Simulation summary

Task: estimate the r2SCAN meta-GGA result for YbBe₂Si₂ (space group C2/m, #12).
Answer: ρ_ph(300 K) along the best-conducting direction (r2SCAN) 16.84 uOhm cm, maximum-to-minimum directional resistivity ratio from the r²SCAN functional 1.64, phonon-limited electrical resistivity at 77 K from the Ziman formula 2.39 uOhm cm and temperature coefficient of the phonon-limited resistivity at 300 K in r2SCAN 0.413 % per K

Task: estimate the rev-vdW-DF2 result for beta-lead dioxide.
Answer: calculated band gap 0.00 eV
As measured, it has an optical gap of 1.7 eV (β).

Task: estimate the r2SCAN+D4 result for CdB21N21 (space group P-6).
Answer: volume per atom 11.8 Å^3/atom

Task: estimate the r2SCAN meta-GGA result for BeB₂S₄ (space group I4̄, #82).
Answer: calculated min. direct gap 2.72 eV

Q: What does r2SCAN+U, with Ce³⁺ and U = 5 eV give for elpasolite Cs₂NaCeCl₆ (U: 5, valence: 3)?
A: The energy gap E_g including the 4f states at the r2SCAN+U level is 5.54 eV.

Task: estimate the HSE06 hybrid DFT result for RhSeCl (space group P6₃mc, #186).
Answer: calculated band gap 2.37 eV
Measurements on it find a band gap of 1.4 eV (powder, 295 K, transmission EELS onset).

Q: What does r2SCAN meta-GGA give for potassium cyanamide (space group Cmc2₁, #36)?
A: The enthalpy of formation is -0.57 eV/atom.

Q: What does r2SCAN, of the electrons alone, at long wavelengths give for Li2ZrF6 (space group P-31m)?
A: The n_max − n_min is 0.008 and the optical refractive index is 1.510.